## tetragonal GaSc2N3 [#139]
PET-MAD-S 1.6 (machine-learned potential) results
C44: 162.1 GPa
νH: 0.206
longitudinal acoustic velocity (polycrystalline average): 8.725 km/s
polycrystalline transverse sound velocity: 5.311 km/s
θD from elastic constants: 790.8 K

## monoclinic TiTa2NbC4 [#8]
PBE results
atomic volume: 11 Å3/atom

## Sr2ZrPbS6 [P-3m1], at 4.5 GPa
PBEsol results
density of states N(E) averaged over approximately EF ± 0.2 eV: 0.201 states/eV per atom

## orthorhombic InB5As6 [#38]
rev-vdW-DF2 results
ρ: 4.312 g/cm3
average nearest-neighbor distance ⟨dNN⟩: 2.008 Å
a-axis lattice constant: 7.225 Å
lattice parameter b: 3.489 Å
unit-cell parameter c: 18.89 Å
⟨d⟩ from the In site to its 3 NNs: 2.383 Å

## rutile (TiO2), -1% [001] uniaxial strain
GFN1-xTB (tight binding) results
remark: without LO-TO splitting
highest-frequency Γ mode without LO–TO splitting: 667 cm^-1
expt.: unstrained TiO2 (rutile, P42/mnm): highest zone-centre phonon = 826 cm⁻¹ (Raman)

## delta′-LiAl3 [Pm-3m], +6.75% shear strain between [001] and [110]
PBEsol results
density of states N(E) averaged over approximately EF ± 0.2 eV: 0.327 states/eV per atom

## MoRu [P-6m2], at 7.5 GPa
vdW-DF-cx results
remark: without LO-TO splitting
highest-frequency Γ mode without LO–TO splitting: 188 cm^-1

## orthorhombic HfSn3O8 [#21], using the HfTi3O8 cell parameters
PBEsol results
minimum optical phonon frequency ω_min at the Γ point (imaginary modes negative): -150.8 cm^-1
mean high-frequency relative permittivity: 3.837
directionally averaged long-wavelength refractive index: 1.959

## SrZrGa2Pb2 [Amm2]
PBEsol results
theoretical energy gap: 0.0 eV

## tetragonal CaLa2Cu2O6 [#139]
SevenNet-0 (machine-learned potential) results
minimum optical phonon frequency ω_min at the Γ point (imaginary modes negative): 29.30 cm^-1

## rhombohedral Li3SbS3 [#161]
PBEsol results
ρ: 2.968 g/cm3
average nearest-neighbor distance ⟨dNN⟩: 2.401 Å
a-axis lattice constant: 10.56 Å
unit-cell parameter c: 8.297 Å
⟨d⟩ from the Li site to its 3 NNs: 2.453 Å

## cubic Mo3Si [#225]
MS2 results
atomic volume: 15 Å3/atom
expt.: Mo3Si (Pm-3n): volume = 14.64 Å³/atom (diffraction)

## rhombohedral Mn2NiAuSb2 [#160], at 2 gigapascals
LDA results
total magnetic moment per atom: 1.5 Bohr magnetons per atom

## In2Ga2SbAs3 [R3m]
PBE results
formation energy: -0.2 eV per atom

## tetragonal TiZrC2 [#129]
PBE results
remark: doubtful
density of states N(E) averaged over approximately EF ± 0.2 eV: 0.148 states/eV per atom

## tetragonal AlNbO4 [#115]
PBE results
minimum optical phonon frequency ω_min at the Γ point (imaginary modes negative): 49.86 cm^-1
mean high-frequency relative permittivity: 6.114
directionally averaged long-wavelength refractive index: 2.473
Δn (ne − no): -0.374

## tetragonal Sr2ZrTiO6 [#99]
PBE0 results
theoretical energy gap: 4.9 eV

## monoclinic TiPt7Si8 [#6]
SCAN results
density of states N(E) averaged over approximately EF ± 0.4 eV: 0.347 states/eV per atom

## cubic TiC
RPBE+SOC results
theoretical energy gap: 0.0 eV

## tetragonal TaO2 [#88]
MACE-MPA-0 (machine-learned potential) results
formation energy: -2.8 eV per atom

## tetragonal RbAgO [#139]
r2SCAN results
CBM effective mass: 0.57 mₑ

## tetragonal Hg5S4Te [#119]
LDA results
formation energy: -0.2 eV per atom

## trigonal Pb3SiS [#156], at 2 gigapascals
PET-OMAD-S (machine-learned potential) results
atomic volume: 26 Å3/atom

## hexagonal MgZn4O5 [#186]
r2SCAN results
atomic volume: 12 Å3/atom

## orthorhombic WMoIr2Co4 [#38], [001], [100] shear strain component = +2.4%
PBEsol results
total magnetic moment per atom: 0.2 Bohr magnetons per atom

## rhombohedral GeSi7 [#146]
LAK results
density of states N(E) averaged over approximately EF ± 0.2 eV: 0.043 states/eV per atom

## Cd3ZnSe4 [P3m1]
MS2 results
theoretical energy gap: 0.9 eV

## trigonal V2CuAl [#156]
r2SCAN results
atomic volume: 13 Å3/atom

## monoclinic AuCu5Sn6 [#12], (010) plane strained biaxially by -3%
PET-OMat-S (machine-learned potential) results
atomic volume: 20 Å3/atom

## trigonal As2GaAlN4 [#156], using the In2GaAlN4 cell parameters
PBE results
average nearest-neighbor distance ⟨dNN⟩: 1.984 Å
⟨d⟩ from the As site to its 4 NNs: 2.180 Å

## orthorhombic BaTiO3, (001) plane strained biaxially by +1.2%
rigid-ion Morse (force field) results
remark: doubtful
atomic volume: 13 Å3/atom
expt.: unstrained BaTiO3 (Amm2): volume = 12.85 Å³/atom (diffraction)

## 1T-HfSe2, (0001) plane strained biaxially by -1%
LDA results
E(ε) − E(0): 2.544 meV/atom
average of the two in-plane principal stresses (tension taken as positive): -1.364 GPa